compound, symmetry, system, functional, remark, result, expt.
zinc-blende AlAs, #216, -0.5% equibiaxial strain in (001), GGA-PBEsol, without LO-TO splitting, highest Γ-point phonon frequency 355 cm^-1, "unstrained AlAs (zinc blende, F-43m): highest zone-centre phonon 363 cm⁻¹ (Raman)"
W3MoS2Se6, #156, uniaxially strained by -2.4% along [11-20], PBE+D3(BJ), -, lattice parameter a 3.235 angstrom; c-axis lattice parameter 25.28 angstrom; volumetric mass density 8.716 g/cm³; average nearest-neighbor distance 2.479 angstrom; min. Mo–1NN distance 2.507 angstrom; largest Mo–ligand distance in the first coordination shell 2.526 angstrom, -
rutile TiO2, -, -, HSE, -, calculated band gap 3.25 eV, band gap 3.0 eV (rutile)
Mg2CdZnO4, P4/mmm, -, MACE-MPA-0 (machine-learned potential), -, C44 77.56 GPa, -
intermetallic RuCoNiAl6, #156, -, GGA-PBE, -, formation energy -0.35 eV per atom, -
gold bismuth sulfide AuBiS4, #10, -, GGA-PBEsol, -, formation energy -0.10 eV per atom, -
manganese chloride MnCl2, #166, at the lattice parameters of NiCl2, LDA (VWN), -, magnetic moment 1.67 μB per atom, -
H2CdO2, #164, -, PBEsol+D3(BJ), -, average ε_∞ 3.660; polarization-averaged long-wavelength refractive index 1.913; double refraction (n_e − n_o) -0.222, "refractive index 1.802 (at 589 nm, middle principal value)"
HfPtS4, P2/m, -2% uniaxial strain along [100], PBE+D3(BJ), -, lattice parameter a 5.521 angstrom; b 3.597 angstrom; c-axis lattice parameter 5.881 angstrom; volumetric mass density 7.141 g/cm³; average nearest-neighbor distance 2.440 angstrom; min. Pt–1NN distance 2.414 angstrom, -
Cd3Mg3SSe5, #156, -, WC, -, cell volume per atom 26.6 A^3/atom, -
Sn3GeSi2N8, Pm, -1.5% biaxial strain in the (001) plane, GGA-PBE, -, lattice parameter a 8.208 angstrom; b 3.159 angstrom; c-axis lattice parameter 8.410 angstrom; volumetric mass density 5.151 g/cm³; average nearest-neighbor distance 1.848 angstrom; min. Sn–1NN distance 1.981 angstrom, -
strontium hafnium titanium oxide Sr2HfTiO6, #123, at 20 GPa, GGA-PBE, -, electron effective mass 0.59 m₀, -
TiGeO4, #65, -, GGA-PBEsol, -, formation energy -2.37 eV per atom, -
half-Heusler DyPtBi, -, -2.25% equibiaxial strain in (001), PET-OMat-S (machine-learned potential), -, energy relative to the unstrained structure 12.76 meV atom⁻¹; avg. in-plane stress (+ = tension) -3.715 GPa, -
GeSi2N4, #6, -, GGA-PBE, -, calculated lowest direct bandgap 3.934 eV, -
rock-salt GaN, #225, uniaxially strained by +0.8% along [111], r²SCAN, -, calculated band gap 1.04 eV, "unstrained GaN (phase not stated): band gap 3.4 eV (direct, approximate)"
scandium indium aluminum nitride ScInAl2N4, #1, "P1 site ordering, fraction of unlike pairs = 67%", GGA-PBE, -, volumetric mass density 4.408 g/cm³; average nearest-neighbor distance 1.956 angstrom; lattice parameter a 6.136 angstrom; b 6.794 angstrom; c-axis lattice parameter 8.408 angstrom, -
cadmium mercury telluride CdHgTe2, #156, uniaxially strained by +1.2% along [1-100], GGA-PBE, -, lattice parameter a 4.726 angstrom; c-axis lattice parameter 7.671 angstrom; volumetric mass density 6.416 g/cm³; average nearest-neighbor distance 2.876 angstrom; min. Te–1NN distance 2.872 angstrom; largest Te–ligand distance in the first coordination shell 2.888 angstrom, -
hafnium rhodium germanide HfRhGe, #189, +3% equibiaxial strain in (10-10), GGA-PBEsol, -, N(E) within ~0.2 eV of E_F 0.605 states/eV per atom; energy relative to the unstrained structure 25.04 meV atom⁻¹; avg. in-plane stress (+ = tension) 8.203 GPa, -
Al5P3As2, #119, -2.25% equibiaxial strain in (110), GGA-PBEsol, doubtful, static dielectric constant 10.8, -
SnSiC2, #115, -3% equibiaxial strain in (110), GGA-PBEsol, without LO-TO splitting, highest Γ-point phonon frequency 731 cm^-1, -
intermetallic NiBi2, #12, -2.4% equibiaxial strain in (001), GGA-PBE, -, calculated band gap 0.00 eV, -
intermetallic CoPtPdNi, #6, -1% equibiaxial strain in (001), GGA-PBE, -, magnetic moment 0.83 μB per atom, -
ReSTe, #187, -, PBE+D3(BJ), -, N(E) within ~0.2 eV of E_F 0.771 states/eV per atom; near-E_F spin polarization 10.36 %; maximum local spin moment 0.409 μ_B, -